DFT results

crystal; symmetry; system; lab value; method; volume per atom [Å^3/atom]
Y(OH)₂F; P2₁/m; -; -; r2SCAN+rVV10; 9
TlAlAs2O6; P312; -; -; r2SCAN+rVV10; 14
ZnBeO₂; Pna2₁; -; -; DFT-PBE; 9
CuZrCl₆; C2; -; -; DFT-r2SCAN; 27
Rb2HgTe; Fm-3m; -; -; DFT-r2SCAN; 40
Rh₃H₈; Cmmm; -; -; DFT-r2SCAN; 8
HfZrTi4; P6/mmm; -; -; DFT-r2SCAN; 19
potassium tetrachloroferrate(III); P2₁/c; -; KFeCl4 (P21): volume = 29.37 Å³/atom (293 K, diffraction); r2SCAN+U+rVV10; 25
K₂PdP₂; Cmcm; no spin; K2PdP2 (Cmcm): volume = 26.05 Å³/atom (diffraction); DFT-r2SCAN; 27
Sc₂ZrGe₂; P4/mbm; -; -; DFT-r2SCAN; 20
AgCuI₂; I4̄2d; -; -; r2SCAN+rVV10; 30
rubidium peroxide; Cmce; -; -; DFT-r2SCAN; 22
LiFe₂OF₅; Cm; -; -; PBE+U; 13
Pb₂MgOsO₆; I4/m; -; -; DFT-r2SCAN; 12
AgCr₂S₃Cl; R3̄m; -; -; DFT-PBE; 20
Nb₆SbTe; Pm3̄; -; -; DFT-r2SCAN; 18